TiNbPd₂ [P4/mmm, No. 123] | optB88-vdW | density of electronic states g(E) within roughly 0.2 eV on either side of the Fermi level 1.067 states/eV per atom | mean Fermi velocity ⟨v_F⟩ 3.991 10⁵ m/s
B19 MoRh [Pmma], +1.5% shear strain between [100] and [001] | optB88-vdW | density of electronic states g(E) within roughly 0.2 eV on either side of the Fermi level 0.820 states/eV per atom | mean Fermi velocity ⟨v_F⟩ 4.852 10⁵ m/s | strain energy E_s 1.065 meV atom⁻¹ | τ 1.632 GPa
A15 Zr₃Au | LDA | density of electronic states g(E) within roughly 0.2 eV on either side of the Fermi level 1.087 states/eV per atom
K₃AgTe [P6₃/m, No. 176] | HSE06 (remark: doubtful) | density of electronic states g(E) within roughly 0.2 eV on either side of the Fermi level 0.325 states/eV per atom
Ta [Im-3m], +4.5% shear strain between [110] and [001] | HSE12s | density of electronic states g(E) within roughly 0.2 eV on either side of the Fermi level 1.140 states/eV per atom | mean Fermi velocity ⟨v_F⟩ 6.636 10⁵ m/s
YZnNiGe2 [I-4m2] | HSE03 | density of electronic states g(E) within roughly 0.2 eV on either side of the Fermi level 0.186 states/eV per atom
LuTiGe [P4/nmm, No. 129] | HISS | density of electronic states g(E) within roughly 0.2 eV on either side of the Fermi level 0.594 states/eV per atom
VFe₃ [Pm-3m, No. 221] | r²SCAN (remark: doubtful) | density of electronic states g(E) within roughly 0.2 eV on either side of the Fermi level 0.958 states/eV per atom | mean Fermi velocity ⟨v_F⟩ 2.217 10⁵ m/s | DOS spin polarization near E_F -93.44 % | largest on-site spin moment 2.403 μB
fcc Pd, uniaxial strain ∥ [111]: +1.6%, transverse dimensions constant | PBEsol | density of electronic states g(E) within roughly 0.2 eV on either side of the Fermi level 2.232 states/eV per atom | mean Fermi velocity ⟨v_F⟩ 2.928 10⁵ m/s | Drude plasma energy ħω_p averaged over directions 7.404 eV | ab-plane unscreened plasma frequency 7.510 eV | unscreened plasma frequency along c 7.187 eV | bulk resistivity × MFP, directional mean 4.103 10⁻¹⁶ Ω m²; vs measured: unstrained Pd (Fm-3m): plasma energy 5.5 eV, plasma energy 5.46 eV (Drude fit by eye to infrared optical constants)
Y₂Pt₃Zn [R-3m, No. 166] | PBEsol | density of electronic states g(E) within roughly 0.2 eV on either side of the Fermi level 0.473 states/eV per atom | G_VRH 65.20 GPa | Young's modulus (Voigt–Reuss–Hill average) 171.6 GPa | C11 282.7 GPa | C12 88.09 GPa | C13 97.21 GPa
NbCrN [P4/nmm, No. 129], -1% axial strain in the [001] direction | LDA | density of electronic states g(E) within roughly 0.2 eV on either side of the Fermi level 0.380 states/eV per atom | strain energy E_s 1.950 meV atom⁻¹ | applied uniaxial stress (σ > 0 for tension) -5.482 GPa
B₄N₃As [P3m1, No. 156], (0001)-plane biaxial strain: +2.4%, cell clamped out of plane | SCAN | density of electronic states g(E) within roughly 0.2 eV on either side of the Fermi level 0.111 states/eV per atom